Calculated properties

Compound	Symmetry	Case	Functional	Remark	Result	measured
ordered AlP₀.₂₅As₀.₇₅	P4̄m2	silicon substituting for phosphorus (SiP), 1/4 substitution	r2SCAN0	-	calculated largest E_g near the Fermi energy 1.592 eV; calculated energy gap between occupied and unoccupied states 0.000 eV; largest local spin magnetic moment μ_spin 0.260 μ_B	-
CuRu₂O₆	P4₂/mnm	-	PBEsol	-	single-crystal elastic constant C33 409.9 GPa; single-crystal elastic constant C44 94.19 GPa; Poisson's ratio (Hill) 0.344	-
In₂Y₆O	Fm3̄m	lead substituting for indium (PbIn), 1/8 substitution	r2SCAN+rVV10	-	near-Fermi-level density of states (DOS, window half-width ≈ 0.4 eV) 0.906 states/eV per atom	-
Pd2AuZn6	P-62m	(10-10) surface, 12.7 Å film	r2SCAN	-	near-Fermi-level density of states (DOS, window half-width ≈ 0.2 eV) 0.313 states/eV per atom	-
Sn4Hg2SeS2Te3	Pm	-	PBEsol	doubtful: the gap is so narrow that the bands may be inverted	CBM effective mass 0.14 m0	-
Mg₃SbAs₅	Cc	-	SOGGA	doubtful: it includes the strain energy of another functional's geometry	energy relative to the composition-weighted average of MgSb₂ and MgAs₂ in their Cmce forms 12.94 meV atom⁻¹	-
CdAt₂	P3̄m1	2D form, 1-layer slab	TPSS	-	conduction band minimum below the vacuum level 3.70 eV	-
MgAg3ZnGa	P21/m	(001) surface, 8.9 Å film	r2SCAN+SOC	-	near-Fermi-level density of states (DOS, window half-width ≈ 0.2 eV) 0.299 states/eV per atom	-
Al₂GaV₅	-	film, in (100) orientation,, approximately 9 Å in thickness, {110}-oriented in the parent tetragonal frame, zinc in place of the outermost aluminum	HSE06	-	near-Fermi-level density of states (DOS, window half-width ≈ 0.2 eV) 0.554 states/eV per atom	-
AlZnSbTe(112̄0) surface	R3m	d_slab = 8.7 Å	TM	-	conduction band minimum below the vacuum level 3.79 eV	-
Ba2LaRuO6	P-1	Mn substituting for Ru, 1 in 4	PBEsol	not the ground state	ΔE_sub -1.52 eV	-
Al₂Ga₄PSb₅	Cm	-	r2SCAN	-	mean atomic volume 27.6 Å³ per atom	-
LaPdGa2Al4	P4/mmm	neutral Ga-on-Al antisite, 32-atom cell, from the pure elements	HSE06	doubtful: it includes the strain energy of another functional's geometry	E_f 0.19 eV	-
Na₃KCs₂I₆	Cm	-	MACE-MPA-0 (machine-learned potential)	-	K_0 11 GPa	-
NiC4N2H8O4	C2/m	-	PBE0	-	calculated largest E_g near the Fermi energy 4.243 eV; calculated energy gap between occupied and unoccupied states 4.243 eV; largest local spin magnetic moment μ_spin 1.737 μ_B	-
CaAl2O4	P21/m	Re substituting for Al (site 1 of 2), 1 in 8	rev-vdW-DF2	-	M_tot per cell 2.001 μ_B; largest local spin magnetic moment μ_spin 1.582 μ_B	-
LaSe₂	C2/m	-	HSE06	-	calculated largest E_g near the Fermi energy 1.674 eV; calculated energy gap between occupied and unoccupied states 1.674 eV	LaSe2 (P21/c): band gap = 1.06 eV (film, optical transmission)
CuCsF₃(1 0 1) surface	P4/mbm	d_slab = 11.7 Å	r2SCAN+D3(BJ)	-	net magnetic moment μ 0.20 μB/atom	-
La₄SbAs₂Te	P2/m	neutral missing antimony atom (VSb), cell size N_atoms = 32	PBEsol	-	near-Fermi-level density of states (DOS, window half-width ≈ 0.4 eV) 0.450 states/eV per atom	-
Cs₂KRhF₆	Fm3̄m	Rb dopant on a K site, 1/4 substitution	r2SCAN	-	ΔE_sub 0.31 eV	-
K2LiGaAs2	Cmce	Pb substituting for Ga, 1 in 4	r2SCAN	-	ΔE_sub 1.44 eV	-
Ag₄Pd₃(1 0 0) surface	Immm	d_slab = 4.2 Å	PBEsol	-	surface energy σ 1.54 J/m^2	-
Al₃Ni₂Ta	P4/mmm	neutral missing nickel atom (VNi), cell size N_atoms = 24	r2SCAN	-	near-Fermi-level density of states (DOS, window half-width ≈ 0.4 eV) 0.346 states/eV per atom	-
CuPtF6	R-3	-	PBEsol	-	heat of formation -1.39 eV per atom	-
ZnCd₂MgO₄	P2/m	neutral missing oxygen atom (VO) (next to 3 Cd, 1 Mg and 2 Zn), pure-element reservoirs, 32-atom supercell	r2SCAN	-	E_f 3.60 eV	-
Be₂Si₂P₃As	C2	germanium substituting for silicon (GeSi), 1/16 substitution	HSE06	-	lattice parameter along the a axis 11.51 Å; b-axis length 5.165 Å; lattice parameter c 5.165 Å; ⟨d⟩ from the doped site to its 4 NNs 2.341 Å; change in cell volume per atom 0.356 %	-
Sc3Se2S	Immm	(100) surface, 5.6 Å film	LDA	-	near-Fermi-level density of states (DOS, window half-width ≈ 0.2 eV) 0.642 states/eV per atom	-
AgTl₃Rb₂O₂S	Pmm2	-	LAK	doubtful: the gap is so narrow that the bands may be inverted	direction-averaged hole mass m_h (harmonic mean) 0.438 m0	-
Zn₃Pd	C2/m	-	WC	-	near-Fermi-level density of states (DOS, window half-width ≈ 0.4 eV) 0.281 states/eV per atom	-
TaLaO₄(0 0 1) surface	I4₁/a	d_slab = 11.5 Å	HSE06	-	calculated min. direct gap 6.048 eV	-
Ni₄ScLa	P6/mmm	-	BEEF-vdW	-	near-Fermi-level density of states (DOS, window half-width ≈ 0.4 eV) 0.912 states/eV per atom; spin polarization near E_F -2.17 %; largest local spin magnetic moment μ_spin 0.058 μ_B	-
SnPbSi8Ge8C2	P1	-	PBE0	doubtful	calculated band gap E_g 0.63 eV	-